| Crystal | Symmetry | System | Method | Result | lab value |
|---|---|---|---|---|---|
| B2 ScRu | Pm-3m | - | optB88-vdW | density of states within about 0.4 eV of the Fermi level 0.855 states/eV per atom | - |
| hexagonal TiB₂ | - | - | DFT (PBEsol) | density of states within about 0.4 eV of the Fermi level 0.123 states/eV per atom; shear modulus (Hill average) 272.0 GPa; Young's modulus (Hill average) 608.4 GPa; elastic constant C11 679.8 GPa; elastic constant C12 70.52 GPa; elastic constant C13 108.2 GPa | shear modulus = 241 GPa (ceramic, ultrasonic velocity), Young's modulus = 570 GPa (ceramic, 298 K), C11 = 660 GPa (single crystal, dynamic resonance), C12 = 48 GPa (single crystal, dynamic resonance), C13 = 95.25 GPa (single crystal, 300 K) |
| AlB2-type VB₂ | - | - | WC | density of states within about 0.4 eV of the Fermi level 0.377 states/eV per atom | - |
| face-centered cubic Li | - | - | DFT (PBEsol) | density of states within about 0.4 eV of the Fermi level 0.509 states/eV per atom; shear modulus (Hill average) 5.73 GPa; Young's modulus (Hill average) 15.13 GPa; elastic constant C11 16.49 GPa; elastic constant C12 12.75 GPa; elastic constant C44 11.60 GPa | Li (Im-3m): Young's modulus = 12 GPa; Li (phase not stated): shear modulus = 4.24 GPa (83 K) |
| D03 WTa₃ | - | - | DFT (LDA) | density of states within about 0.4 eV of the Fermi level 1.012 states/eV per atom; energy of mixing from W and Ta in the Im-3m structure -51.51 meV/atom | - |
| tetragonal ZnAlRh₂ | P4/mmm, tetragonal | - | DFT (PBEsol) | density of states within about 0.4 eV of the Fermi level 0.327 states/eV per atom; shear modulus (Hill average) 104.5 GPa; Young's modulus (Hill average) 268.6 GPa; highest zone-centre vibration of the computed cell 334.3 cm⁻¹; energy of mixing from RhZn and RhAl in the Pm-3m structure -47.84 meV/atom; Poisson's ratio (Hill average) 0.286 | - |
| cubic ordered Mo₀.₂₅W₀.₇₅ | Fm3̄m, cubic | - | LAK | density of states within about 0.4 eV of the Fermi level 0.415 states/eV per atom; energy of mixing from Mo and W in the Im-3m structure -3.070 meV/atom | - |
| AlB2-type YB2 | P6/mmm | - | DFT (PBEsol) | density of states within about 0.4 eV of the Fermi level 0.340 states/eV per atom; shear modulus (Hill average) 160.0 GPa; Young's modulus (Hill average) 366.9 GPa; elastic constant C11 379.9 GPa; elastic constant C12 49.79 GPa; elastic constant C13 86.64 GPa | - |
| cubic Al₄Ni₃Co | Im3̄m, cubic | - | DFT (PBE) | density of states within about 0.4 eV of the Fermi level 0.474 states/eV per atom; spin polarisation near the Fermi level -13.95 %; largest spin moment on one atom 0.781 μB | - |
| orthorhombic ScHfB₄ | Pmmm, orthorhombic | - | DFT (LDA) | density of states within about 0.4 eV of the Fermi level 0.197 states/eV per atom | - |
| osbornite (TiN) | - | - | DFT (PBE) | density of states within about 0.4 eV of the Fermi level 0.411 states/eV per atom | - |
| Mg2Ag2BiSb | P-4m2 | - | DFT (LDA) | density of states within about 0.4 eV of the Fermi level 0.184 states/eV per atom; energy of mixing from MgAgSb and MgAgBi in the F-43m structure 2.510 meV/atom | - |
| tetragonal InTiN₂ | P4/mmm, tetragonal | superlattice with a 1 + 1 repeat | DFT (PBEsol) | density of states within about 0.4 eV of the Fermi level 0.421 states/eV per atom; shear modulus (Hill average) 106.3 GPa; Young's modulus (Hill average) 273.9 GPa; Drude plasma energy (mean over directions) 4.782 eV; Drude plasma energy (in the basal plane) 5.200 eV; Drude plasma energy (along c) 3.811 eV | - |
| body-centered tetragonal Sn | I4/mmm, tetragonal | - | PBE+D3(BJ) | density of states within about 0.4 eV of the Fermi level 0.528 states/eV per atom | - |
| Sn3WO8 | Immm | - | LAK | density of states within about 0.4 eV of the Fermi level 0.184 states/eV per atom | - |
| cubic VZr | Pm3̄m, cubic | - | DFT (r2SCAN) | density of states within about 0.4 eV of the Fermi level 0.798 states/eV per atom; spin polarisation near the Fermi level -33.60 %; largest spin moment on one atom 2.086 μB | - |